Computed values

ordered Ta0.5Nb0.5Mo2 in No. 164 was studied in LDA, where its theoretical band gap E_g equals 0.00 eV.

ordered Cd0.5Zn0.5Sn0.5Ge0.5O2 in No. 6 (shear strain of +4.5% between the [010] and [001] directions) was studied in r²SCAN+D3(BJ), where its E_strain equals 2.180 meV per atom and its tangential stress equals 1.099 GPa.

Ni5AuSn6 in No. 148 (under an applied pressure of 12 GPa) was studied in HSE06, where its V/N equals 16.4 A^3/atom.

Within r²SCAN+SOC, Zr3Ti3Ga2P in No. 189 is found to have a theoretical band gap E_g of 0.00 eV.

Mg3Hf2Ru in No. 123 was studied in LDA, where its V/N equals 19.3 A^3/atom.

Within r2SCAN, MgYPdRh in No. 216 is found to have a density of 7.389 g/cm^3, a mean nearest-neighbour distance of 2.866 Å, a cell parameter a of 6.619 Å and an average Rh-site bond length (8 nearest neighbors) of 2.866 Å.

Within PBEsol+DMFT, CrCo2Al in No. 225 (biaxial ε_∥ = +1%, (001) plane) is found to have a largest long-lived d-shell local moment in the paramagnetic state of 2.288 μ_B and a largest instantaneous d-shell magnetic moment of 2.873 μ_B.

ordered CrTe1.25Se0.75 in No. 146 was studied in r2SCAN, where its density equals 6.498 g/cm^3, its mean nearest-neighbour distance equals 2.632 Å, its cell parameter a equals 9.355 Å, its c lattice constant equals 10.96 Å, its average distance d_avg from Se to the 4 nearest atoms equals 2.699 Å and its average distance d_avg from Te to the 4 nearest atoms equals 2.795 Å.

Within OFR2, CsCl-type RhAl is found to have a formation energy from the elements of -1.08 eV per atom. Experimentally, it has a formation enthalpy of -212.7 kJ/mol (powder, direct synthesis calorimetry).

InSn3C3N in No. 6 was studied in PBEsol, where its bulk elastic modulus equals 135 GPa.

Within HSE06, TiPdPtIn in No. 216 is found to have a mean density of states in a window of roughly ±0.2 eV centred on E_F of 0.615 states/eV per atom and a ⟨v_F⟩ of 4.053 10⁵ m/s.

Within MACE-MPA-0 (machine-learned potential), CaIn2O4 in P21/m is found to have a V/N of 14.8 A^3/atom.